According to MGGAC, C$_{4}$H$_{24}$Cl$_{2}$N$_{8}$NiO$_{8}$Se$_{4}$ (space group P-1, triclinic) has a maximum atom-resolved spin moment of 1.658 μ_B.
At the r²SCANh level, RbCrS$_{2}$ (space group C2/c, monoclinic) shows a maximum atom-resolved spin moment of 2.624 μ_B.
At the DFT-r2SCAN level, Cd$_{3}$Dy (space group I4/mmm, tetragonal) (under uniaxial strain of -2.4% in the [110] direction) (remark: doubtful: the cells may differ in a second way, such as a distortion that only some of them made, so their differences needn't come from the stated change) shows a maximum atom-resolved spin moment of 4.599 μ_B.
At the DFT-r2SCAN level, Ga2CrTeO8 (space group Cmmm, orthorhombic) (+2.4% biaxial strain in the (001) plane, other dimensions held) shows a maximum atom-resolved spin moment of 2.164 μ_B and a half-trace of the in-plane stress tensor (compression negative) of 9.872 GPa.
According to DFT-PBEsol, Mo$_{3}$Fe (space group Pm-3n, cubic) (in the V$_{3}$Fe lattice) (remark: doubtful: two programs disagree under PBEsol) has a maximum atom-resolved spin moment of 0.398 μ_B.
According to r²SCAN0, V$_{2}$OH$_{2}$F$_{2}$ (space group C2/c, monoclinic) has a maximum atom-resolved spin moment of 1.968 μ_B.
At the optB88-vdW level, Cs4CrS4 (space group I-42m) shows a maximum atom-resolved spin moment of 1.770 μ_B.
According to rMS-RPBEl, Cs$_{2}$FeBrF$_{6}$ (space group I4/mmm, tetragonal) (uniaxial ε_[110] = +2.4%, ε$_{⊥}$ = 0) has a maximum atom-resolved spin moment of 2.762 μ_B.
At the TASK level, CuMnO$_{2}$ (space group P-1, triclinic) shows a maximum atom-resolved spin moment of 3.852 μ_B. In the lab, it shows an ordered moment of 3.03 μB (triclinic low-temperature crednerite (C-1 setting), for Mn, 4 K, neutron powder diffraction).
At the HISS level, MoBr$_{4}$ (space group C2/m, monoclinic) (under uniaxial strain of +1.6% in the [001] direction) shows a maximum atom-resolved spin moment of 0.943 μ_B.
According to DFT-HSE06, Ag$_{2}$MnSeO$_{6}$ (space group R3, rhombohedral) (up-up-down spin configuration) has a maximum atom-resolved spin moment of 2.942 μ_B and an energy relative to the solution from a ferromagnetic initial guess of 0.637 meV per Mn atom.
According to HSE12s, Fe4Co4SiGe3 (space group P-1) has a maximum atom-resolved spin moment of 3.249 μ_B.
According to LDA+U, Cs$_{2}$MnBr$_{4}$ (space group I4/mmm, tetragonal) (remark: not the ground state) has a maximum atom-resolved spin moment of 4.591 μ_B.
According to DFT-r2SCAN, MgV2O5 (space group Cmcm) has a maximum atom-resolved spin moment of 1.024 μ_B.
At the DFT-HSE06 level, CuPtF$_{6}$ (space group P-31c, trigonal) shows a maximum atom-resolved spin moment of 0.873 μ_B.
At the MGGAC level, H$_{2}$VO$_{3}$ (space group C2/c, monoclinic) (ferromagnetic (001) sheets with alternating magnetization) shows a maximum atom-resolved spin moment of 1.044 μ_B.
According to DFT-r2SCAN, NaMoIn$_{2}$F$_{6}$ (space group Fm-3m, cubic) has a maximum atom-resolved spin moment of 2.559 μ_B.
According to DFT (LDA), YFeB (space group P4/nmm, tetragonal) (+2% biaxial strain parallel to (001)) (remark: doubtful) has a maximum atom-resolved spin moment of 0.000 μ_B.
According to DFT-PBEsol, VAu3 (space group P63/mmc) has a maximum atom-resolved spin moment of 2.228 μ_B.
At the PBEsol+U level, wolframite-type NiMoO4 (space group P2/c) (-0.8% uniaxial strain along [010]) shows a maximum atom-resolved spin moment of 1.726 μ_B. When unstrained NiMoO4 (C2/m) is measured, the ordered moment is 1.62 μB (for Ni, 1.5 K, neutron powder diffraction).
According to DFT-PBEsol, RbCuMnTe2 (space group I-4m2) has a maximum atom-resolved spin moment of 4.057 μ_B.
According to DFT-r2SCAN, KTlInTiCl$_{6}$ (space group R3, rhombohedral) (+1% biaxial strain parallel to (11-20)) has a maximum atom-resolved spin moment of 0.873 μ_B, a ΔE vs. the undeformed cell of -0.822 meV atom⁻¹ and a half-trace of the in-plane stress tensor (compression negative) of 0.169 GPa.
At the r²SCAN+rVV10 level, Ta2WVTe8 (space group P3m1) (+1.6% biaxial strain in the (0001) plane, other dimensions held) shows a maximum atom-resolved spin moment of 1.346 μ_B and a half-trace of the in-plane stress tensor (compression negative) of 2.124 GPa.
At the TM level, Cr4AgHgSe8 (space group F-43m) (spins parallel) shows a maximum atom-resolved spin moment of 2.953 μ_B.